Computed values

Q: What does DFT-LDA give for a neutral S-on-Se antisite (site 3 of 3) in W4S5Se3 (space group P1) (24-atom cell)?
A: The calculated widest gap near the Fermi level is 0.795 eV and the calculated gap between filled and empty levels is 0.795 eV.

Q: What does HSE06@PBE give for ordered GaP0.5Sb0.5 (space group P-4m2, no. 115) (with +1% equibiaxial strain applied parallel to (001))?
A: The calculated widest gap near the Fermi level is 0.754 eV and the calculated gap between filled and empty levels is 0.754 eV.

Q: What does HSE06@PBE give for a neutral F vacancy defect (Vac(F)) in ReO3-type AlF3 (supercell of 32 atoms)?
A: The calculated widest gap near the Fermi level is 6.186 eV, the calculated gap between filled and empty levels is 2.303 eV and the largest spin moment on one atom is 0.096 μB.
Experimentally, undoped AlF3 (R-3c) has a band gap of 11.0 eV (approximate value).

Task: estimate the GGA-PBE result for ordered ZnS0.5Se0.5 (space group Pmn21, no. 31).
Answer: calculated widest gap near the Fermi level 1.429 eV and calculated gap between filled and empty levels 1.429 eV

Q: What does GGA-PBEsol give for substitutional Ca on the La site (Ca(La)) in Sr2LaRuO6 (space group R-3, no. 148) (substituted fraction x = 1/4) (remark: not the ground state; doubtful: the moment doesn't fit the electron count, so bands are partly filled on this k-mesh)?
A: The calculated widest gap near the Fermi level is 0.262 eV.

Q: What does r²SCAN+D4 give for a neutral Se vacancy in wurtzite ZnSe (space group P63mc) (36-atom cell)?
A: The calculated widest gap near the Fermi level is 1.907 eV and the calculated gap between filled and empty levels is 1.907 eV.
Experimentally, undoped ZnSe (wurtzite, P63mc) has a band gap of 2.8 eV (300 K, direct).

Q: What does PBE+D3(BJ) give for a neutral Mg vacancy defect (Vac(Mg)) (site 1 of 2) in ordered Mg0.8Zn0.2S (space group C2/m, no. 12) (supercell of 30 atoms)?
A: The calculated widest gap near the Fermi level is 2.132 eV and the calculated gap between filled and empty levels is 0.000 eV.

Q: What does HSE06@PBE give for substitutional N on the O site (N(O)) (4-fold site) in M'-YTaO4 (dopant: N, 12.5%)?
A: The calculated widest gap near the Fermi level is 2.557 eV, the calculated gap between filled and empty levels is 1.462 eV, the net spin moment of the cell is 1 μB and the largest spin moment on one atom is 0.227 μB.
Measurements on YTaO4 (P2/c) find an optical gap of 5.1 eV (at an unstated temperature, from absorption and luminescence, on a powder).